First-principles data

DFT-LDA gives Sr2HfSnO6 (space group I4/m, tetragonal) (-1% uniaxial deformation along [110]) a computed band gap of 4.49 eV. DFT (PBEsol) gives CaSrNF (space group R3m) (-0.5% biaxial strain in the (0001) plane) a computed band gap of 1.81 eV. HSE06@PBE gives CdAs2O6 (space group P-31m) (-1.5% biaxial strain in the (0001) plane) a computed band gap of 4.19 eV. HSE06@PBE gives GeSi5 (space group C2/m, monoclinic) (biaxially strained by +1.2% in the (100) plane) a computed band gap of 0.75 eV. optB88-vdW predicts that ZrNbSi2 (space group Immm, orthorhombic) has a computed band gap of 0.00 eV. DFT (PBE) gives ordered Hf0.5Zr0.25Ti0.25O2 (space group P-4m2, tetragonal) a computed band gap of 2.29 eV. optB88-vdW predicts that VReS4 (space group P-3m1, trigonal) (biaxially strained by +0.5% in the (0001) plane) has a computed band gap of 0.00 eV. In experiments on CaTiO3 (Pnma) at ambient pressure, the band gap is 3.24 eV (powder, diffuse reflectance). MS2 gives cubic CaTiO3 (pressurized to 8 GPa) a computed band gap of 2.41 eV.